Simulation summary

zinc blende copper(I) bromide, +1.6% [110] uniaxial strain, lateral dimensions fixed; PET-MAD-S 1.6 (machine-learned potential) (remark: without LO-TO splitting); highest-frequency Γ mode without LO–TO splitting: 131 1/cm; vs expt.: unstrained CuBr (F-43m): highest zone-centre phonon 138 cm⁻¹ (single crystal, 80 K, Raman)
ilmenite magnesium metastannate; DFT (PBEsol); polycrystalline shear modulus in the Voigt-Reuss-Hill approximation: 77.91 GPa; modulus of elasticity (Hill average): 199.4 GPa; elastic stiffness coefficient c11: 287.2 GPa; elastic stiffness coefficient c12: 123.2 GPa; elastic stiffness coefficient c13: 81.83 GPa
Al6Te3SeS2, freestanding sheet; DFT (PBE); theoretical VBM–CBM gap: 1.65 eV
GeSe, sheet; DFT (PBEsol); minimum optical phonon frequency ω_min at the Γ point (imaginary modes negative): 70.45 1/cm